crystal	space group	method	remark	net magnetic moment μ [μB per atom]	observed
Na2Zn2TeO6	C2221	r²SCAN	-	0.0	-
B6MoNi20Zn2	No. 44	r²SCAN	the magnetic order is undecided	0.0	-
Al3La2Ru	No. 194	r²SCAN	-	0.0	-
Ge2In2S5	No. 164	r2SCAN+rVV10	-	0.0	-
Bi2Pt2O7	Fd-3m	r2SCAN+rVV10	-	0.0	-
Co3Ni2Pt4	No. 12	r²SCAN	-	1.0	-
FeGaO3	No. 148	r2SCAN+U+rVV10	-	0.0	FeGaO3 (orthorhombic Pc2_1n, Pna21): saturation moment per atom 0.09 μB (ceramic, 5 K, vibrating sample magnetometry)
Co7F16Yb	No. 5	r2SCAN+U	the magnetic order is undecided	0.1	-
ZnAl4As4Te	Cmc21	r²SCAN	-	0.0	-
CuF6Li3	No. 148	r2SCAN+U	the magnetic order is undecided	0.0	-
Br3CoSn3	No. 11	r2SCAN+rVV10	the magnetic order is undecided	0.1	-
pyrochlore O7Ti2Y2	-	GGA-PBEsol	-	0.0	-